DFT results

Within PET-MAD-S 1.6 (machine-learned potential), ScAlGa₂N₄ (R3m, rhombohedral) (+1.6% (0001) biaxial strain) is found to have a cell volume per atom of 10 A^3/atom.

Within LAK, VTaO₄ (I4₁md, tetragonal) is found to have a highest spin moment of any atom of 1.840 Bohr magnetons.

HfZr₂Ti₂N₅ (R3̄m, rhombohedral) was studied in DFT (r2SCAN), where its calculated band gap equals 0.0 eV.

InGa4AlSb6 (P3m1) was studied in MS2 (remark: doubtful: it includes the strain energy of another functional's geometry), where its E_f equals -0.1 eV atom⁻¹.

Within PET-MAD-S 1.6+D3(BJ) (machine-learned potential), In₄PAs₂Sb (P3m1, trigonal) (P3m1 chemical order, 30% hetero-pairs) is found to have a cell volume per atom of 29 A^3/atom.

Within DFT-PBE, a sheet of InSbTe3 (+2% uniaxial strain along a shortest lattice vector, other dimensions held) (remark: doubtful) is found to have an EA of 4.6 eV.

TaNbSe₅ (I4mm, tetragonal) was studied in DFT (LDA), where its E_f equals -0.2 eV atom⁻¹.

Ba₂ZrTiO₆ (P4mm, tetragonal) (-1% (110) biaxial strain) was studied in rigid-ion Morse (force field) (remark: doubtful), where its strain energy E_s equals 2.653 meV atom⁻¹ and its mean in-plane stress (negative in compression) equals -3.155 GPa.

Within DFT-PBEsol, a sheet of W₂ReS₆ is found to have a calculated band gap of 0.0 eV.

Within DFT-PBEsol, ZrNbCN (P4/mmm) (+1% biaxial strain in the (001) plane, other dimensions held) is found to have a ⟨d_NN⟩ of 2.239 Å, a shortest Nb nearest-neighbour distance of 2.239 Å and a maximum first-shell bond length around niobium of 2.289 Å.

Ag2NiGe2O6 (Fdd2) was studied in PBE+U, where its E_f equals -1.4 eV atom⁻¹.

When unstrained ZnS (15-layer polytype, R3m) is measured, the volume is 19.85 Å³/atom (diffraction). 15R-ZnS (-1% strain applied along the [11̄00] axis) was studied in Stillinger-Weber (force field), where its cell volume per atom equals 20 A^3/atom.

Within DFT-PBEsol, TiHfCN (P4/mmm, tetragonal) (+2.25% (001) biaxial strain, out-of-plane dimension fixed) is found to have a DOS near E_F (about ±0.2 eV) of 0.307 states/eV per atom and an average v_F of 6.473 10⁵ m/s.

Within DFT (LDA), TiSiO4 (I41md) is found to have a cell volume per atom of 9 A^3/atom.

Experimentally, ZrN (Fm-3m) has a volume of 11.99 Å³/atom (diffraction). Within vdW-DF-cx, cubic ZrN is found to have a cell volume per atom of 12 A^3/atom.

TiTa₂NbSi₈ (Pmm2, orthorhombic) was studied in MACE-MPA-0 (machine-learned potential), where its G_H equals 99.36 GPa, its isotropic Young's modulus in the Voigt–Reuss–Hill (VRH) scheme equals 248.6 GPa, its Voigt-Reuss-Hill Poisson ratio ν_VRH equals 0.251, its longitudinal acoustic velocity (polycrystalline average) equals 6.585 km s⁻¹, its transverse sound velocity v_t of the polycrystalline aggregate equals 3.797 km s⁻¹ and its θ_D from elastic constants equals 513.5 K.